Computed values

- 1T-TiSe₂, 2D sheet, 3 monolayers: DFT-LDA cleavage energy 0.3 J/m2
- ordered ScIn₀.₂₅Ga₀.₂₅Al₀.₅O₃ (R3): DFT (PBE) energy of mixing from Sc2InAlO6 and Sc2GaAlO6 in the R3 structure -6.832 meV/atom
- VCrCl₆ (R3), 2D sheet, 1-layer: rev-vdW-DF2 largest spin moment on one atom 2.868 μB
- fluorite CdF₂(111) slab (Fm3̄m), slab thickness = 19.0 Å: HSE06@PBE electron affinity 5.0 eV; vs expt.: CdF2 (fluorite, Fm-3m): electron affinity 4 eV (single crystal, photoemission yield)
- BiSbTe₃, V_Sb[0] in a sheet, calculated in a cell of 20 atoms: DFT (PBEsol) (remark: doubtful: the moment doesn't fit the electron count, so bands are partly filled on this k-mesh) net spin moment of the cell 0.506 μB, largest spin moment on one atom 0.038 μB
- GeBiSbS4 (R3m), neutral Ge-on-Bi antisite, 28-atom cell: rVV10 mean outward shift of the defect site's first shell of neighbours -0.038 Å, largest shift of a host atom 0.311 Å
- HInO₂(100) slab (Pmn2₁), slab thickness = 6.5 Å: PBE0@PBE calculated band gap 4.3 eV; vs expt.: HInO2 (Pmn21): optical gap 3.7 eV (at an unstated temperature, by diffuse reflectance, on a powder)
- ordered CdS₀.₅Te₀.₅ (P4̄m2), P_Te, 1/8 substitution: DFT (PBE) (remark: doubtful) substitution energy 1.4 eV